LDA gives the (100) surface of FeB-type HfSi [Pnma] (10.3 Å film) a calculated electronic band gap of 0.00 eV. HSE06@PBE gives AlGaO3 [P63/mmc] a calculated electronic band gap of 4.24 eV. Measurements on AlGaO3 (alloy, R-3c) find a band gap of 6.45 eV (film, XPS energy-loss onset). HSE06@PBE predicts that HgPSe3 [C2/c] has a calculated electronic band gap of 1.89 eV. HSE06@PBE gives zinc-blende AlSb a calculated electronic band gap of 1.76 eV. Measurements on AlSb (F-43m) find a band gap of 1.6 eV (sphalerite, 298 K). revPBE+D3(BJ) gives a (10-10)-oriented surface of As2In6P3Sb [P31m] (13.0 Å film) a calculated electronic band gap of 0.94 eV. GW (G0W0 from PBE) gives rock-salt ClLi [Fm-3m] a calculated electronic band gap of 8.96 eV. When ClLi (Fm-3m) is measured, the band gap is 9.5 eV (rock-salt, approximate). PBEsol+D3 gives a (001)-oriented surface of GeO4Si [P21] (21.1 Å film) a calculated electronic band gap of 2.93 eV. HSE06+D3(BJ) gives a sheet of InSe [R3m] (1 layer) a calculated electronic band gap of 2.50 eV. Experimentally, InSe (R3m) has a band gap of 1.62 eV (nanostructure, 4 layers, 300 K, Photoluminescence).